First-principles data

Q: What does GGA-PBEsol give for In1 K3 P2 (Ibam) (remark: doubtful)?
A: The static dielectric constant is 14.

Q: What does BEEF-vdW give for ordered KLu2Ta0.5Nb0.5O6 (Cm)?
A: The heat of formation is -3.1 eV per atom.

Q: What does GGA-PBEsol give for β-cristobalite SiO2 (I-42d) (+3% uniaxial strain along [100]) (remark: without LO-TO splitting)?
A: The highest phonon wavenumber at q = 0 (without LO–TO splitting) is 1127 cm^-1.
In the lab, unstrained SiO2 (P42/mnm) shows a highest zone-centre phonon of 966.2 cm⁻¹ (Raman).

Task: estimate the HSE result for Cd1 Cu2 S1 Se3 Si1 (Cm) (-1.6% axial strain in the [100] direction).
Answer: computed lowest direct band-gap energy E_dir 1.718 eV, ΔE vs. the undeformed cell 1.328 meV/atom and uniaxial stress σ (positive in tension) -1.213 GPa

Q: What does GGA-PBEsol give for ordered Mg0.2Cd0.4Hg0.4Te (R3m) (biaxially strained by -1% in the (0001) plane)?
A: The atomic volume is 34 Å^3/atom.

Task: estimate the r²SCAN+D3(BJ) result for CaAgP (F-43m).
Answer: atomic volume 21 Å^3/atom
Experimentally, CaAgP (P-62m) has a volume of 19.93 Å³/atom (diffraction).

Task: estimate the r²SCAN result for Li2O (Fm-3m) (+4.5% uniaxial strain along [111]).
Answer: hole effective mass mh* harmonically averaged over directions 1.441 m_e

Q: What does rev-vdW-DF2 give for Ge1 O1 (P2_13)?
A: The computed bandgap energy is 2.6 eV.

Task: estimate the r²SCAN result for N1 Na1 O2 (C2) (remark: doubtful: it relaxed to a cell whose proportions differ from the given one's by over 8%).
Answer: computed lowest direct band-gap energy E_dir 2.649 eV
Experiment gives N1 Na1 O2 (Imm2) an optical gap of 3.14 eV (293.15 K, optical absorption edge).

Task: estimate the HSE result for IrPt2Al2 (P-3m1).
Answer: K0 205 GPa

Q: What does PET-OMat-S (machine-learned potential) give for ordered Ba0.5Ca0.5ZnGe (P-3m1)?
A: The lowest zone-centre optic mode frequency (negative when imaginary) is 55.61 cm^-1.

Task: estimate the HSEsol result for Te1 Zn1 (P6_422) (uniaxial ε_[1-100] = -2.4%, ε⊥ = 0).
Answer: computed lowest direct band-gap energy E_dir 1.446 eV
When unstrained Te1 Zn1 (sphalerite, F-43m) is measured, the band gap is 2.25 eV (at Γ).

Task: estimate the r²SCAN result for Al6 Cu1 Ta1 (P4/mmm).
Answer: heat of formation -0.1 eV per atom

Q: What does GGA-PBEsol give for Zn2SiO4-III (under +3% shear between [001] and [010]) (remark: without LO-TO splitting)?
A: The highest phonon wavenumber at q = 0 (without LO–TO splitting) is 998 cm^-1.

Q: What does optB86b-vdW give for ordered Nb0.5Ta0.5Mo2 (P3m1)?
A: The atomic volume is 16 Å^3/atom.

Task: estimate the LDA result for At3 K1 Rb2 (P-3m1).
Answer: average electron effective mass 0.24 m_e

Task: estimate the GGA-PBEsol result for Co9 Mo2 V1 (P-3m1).
Answer: near-Fermi-level density of states (DOS, window half-width ≈ 0.4 eV) 0.951 states/eV per atom, G_VRH 163.2 GPa, E_VRH 411.9 GPa, maximum zone-centre phonon frequency ω_max of the modelled cell 300.2 cm^-1, energy of mixing ΔE_mix (reference states: VCo3 and MoCo3, both in space group Pm-3m) -0.344 meV/atom and Poisson's ratio (Voigt–Reuss–Hill average) 0.262

Task: estimate the HSE result for Ni1 Ti1 (P2_1/m) (+1% axial strain in the [100] direction) (remark: without LO-TO splitting).
Answer: highest phonon wavenumber at q = 0 (without LO–TO splitting) 259 cm^-1

Task: estimate the r²SCAN+D3(BJ) result for tellurantimony (Sb2Te3) (uniaxial ε_[1-100] = +1.6%, ε⊥ = 0).
Answer: lowest zone-centre optic mode frequency (negative when imaginary) 46.31 cm^-1

Q: What does SevenNet-l3i5 (machine-learned potential) give for Al4 Nb1 Ti1 (Amm2)?
A: The atomic volume is 16 Å^3/atom.

Q: What does QSGW give for Mg2 O6 Sr1 Te1 (R-3) (pressure: 7.5 GPa)?
A: The computed bandgap energy is 7.5 eV.

Q: What does r²SCAN give for D019 Fe3Ga (P6_3/mmc) (biaxially strained by -1.6% in the (10-10) plane)?
A: The near-Fermi-level density of states (DOS, window half-width ≈ 0.2 eV) is 0.589 states/eV per atom, the spin polarisation in the vicinity of the Fermi level is -35.06 %, the maximum atom-resolved spin moment is 2.694 μ_B, the ΔE vs. the undeformed cell is 4.322 meV/atom and the avg. in-plane stress (+ = tension) is -3.474 GPa.
When unstrained Fe3Ga (Fm-3m) is measured, the ordered moment is 1.5 μB (for Fe, 298 K, site A).

Task: estimate the GGA-PBEsol result for CsKS (R-3m).
Answer: volumetric mass density 3.001 g/cm^3, average nearest-neighbour interatomic distance 3.200 angstrom, a-axis length 5.373 angstrom and average distance from the K site to its 4 nearest neighbors 3.229 angstrom

Task: estimate the GGA-PBEsol result for Al1 As1 N2 Zr4 (P-6m2) (using the Ti4AlAsN2 cell parameters).
Answer: ρph(300 K) in the ab plane 21.27 μΩ-cm, phonon-limited resistivity along the c axis at 300 K 26.50 μΩ-cm, electron-phonon coupling constant λ 0.281 and 300 K electron mean free path 10.04 nm

Q: What does r²SCAN give for Ni1 O1 Te1 (P4/nmm) (remark: doubtful: a missing or small moment may come from starting with too little spin, or none)?
A: The near-Fermi-level density of states (DOS, window half-width ≈ 0.4 eV) is 0.649 states/eV per atom.

Q: What does LDA+U give for Hg1 Mn1 O2 Se2 Sr2 (Cm)?
A: The magnetization M is 0.0 μB/atom.

Task: estimate the r²SCAN result for Cd1 La1 Si1 (P6_3/mmc).
Answer: heat of formation -0.6 eV per atom

Task: estimate the r²SCAN+rVV10 result for Ca4 O12 Pb1 Zr3 (Im-3m).
Answer: hole effective mass mh* harmonically averaged over directions 1.286 m_e

Task: estimate the PET-OMat-S (machine-learned potential) result for wurtzite ZnS (pressure: 4 GPa).
Answer: atomic volume 19 Å^3/atom
As measured, ZnS (P63mc) at ambient pressure has a volume of 19.81 Å³/atom (diffraction).

Q: What does HSE give for GaAg3 (P-6m2)?
A: The atomic volume is 17 Å^3/atom.

Q: What does rVV10 give for InGa2Al3Se3S3 (P31m)?
A: The hole effective mass mh* harmonically averaged over directions is 0.380 m_e, the G_VRH is 16.52 GPa, the E_VRH is 42.27 GPa, the maximum zone-centre phonon frequency ω_max of the modelled cell is 393.8 cm^-1, the energy of mixing ΔE_mix (reference states: GaAlSeS and InAlSeS, both in space group P3m1) is 2.093 meV/atom and the Poisson's ratio (Voigt–Reuss–Hill average) is 0.279.

Task: estimate the MACE-MPA-0 (machine-learned potential) result for Cd3 Hg2 Mg1 Te6 (P3m1) (+1.2% axial strain in the [1-100] direction).
Answer: atomic volume 37 Å^3/atom